{"compound": "Na2CaGeO4", "space_group": "I-42m, No. 121", "method": "HSE06 hybrid DFT", "calculated smallest valence-to-conduction band separation at the same k-point [eV]": 4.84}
{"compound": "RbMn3CrO8", "space_group": "P-3m1", "method": "HSE06 hybrid DFT", "calculated smallest valence-to-conduction band separation at the same k-point [eV]": 2.93}
{"compound": "BaO", "space_group": "Cmcm, No. 63", "experiment": "BaO (NaCl type, Fm-3m): smallest direct gap = 3.98 eV (single crystal, 2 K, direct gap at X point)", "method": "HSE06 hybrid DFT", "calculated smallest valence-to-conduction band separation at the same k-point [eV]": 3.41}
{"compound": "Ra3CeNiO6", "space_group": "R-3c, No. 167", "method": "r2SCAN meta-GGA", "calculated smallest valence-to-conduction band separation at the same k-point [eV]": 1.78}
{"compound": "CsKHgCl4", "space_group": "Ama2, No. 40", "method": "HSE06 hybrid DFT", "calculated smallest valence-to-conduction band separation at the same k-point [eV]": 4.47}
{"compound": "tetragonal ZrOS", "space_group": "P4/nmm", "experiment": "ZrOS (cubic, P213): density = 4.87 g/cm³", "method": "HSE06 hybrid DFT", "calculated smallest valence-to-conduction band separation at the same k-point [eV]": 1.60, "ρ [g/cm^3]": 5.68, "energy relative to competing phases [meV/atom]": 27}
{"compound": "Pb2PdI6", "space_group": "P21/c, No. 14", "method": "HSE06 hybrid DFT", "calculated smallest valence-to-conduction band separation at the same k-point [eV]": 1.72}
{"compound": "NaCu3S2", "space_group": "Cmme, No. 67", "method": "HSE06 hybrid DFT", "calculated smallest valence-to-conduction band separation at the same k-point [eV]": 1.46, "ρ [g/cm^3]": 4.61}
{"compound": "Sc2InCl5F2", "space_group": "P2/m", "method": "r2SCAN+rVV10", "calculated smallest valence-to-conduction band separation at the same k-point [eV]": 2.48}
{"compound": "LiVCl3", "space_group": "P6322, No. 182", "method": "HSE06 hybrid DFT", "calculated smallest valence-to-conduction band separation at the same k-point [eV]": 4.44, "ρ [g/cm^3]": 2.66}
{"compound": "BiGaTeO6", "space_group": "P312, No. 149", "experiment": "band gap = 3.49 eV (298 K, UV-vis diffuse reflectance)", "method": "HSE06 hybrid DFT", "calculated smallest valence-to-conduction band separation at the same k-point [eV]": 3.75}
{"compound": "CsB3O5", "space_group": "Cc, No. 9", "experiment": "CsB3O5 (P212121): optical gap = 7.42 eV (absorption edge)", "method": "HSE06 hybrid DFT", "calculated smallest valence-to-conduction band separation at the same k-point [eV]": 7.19}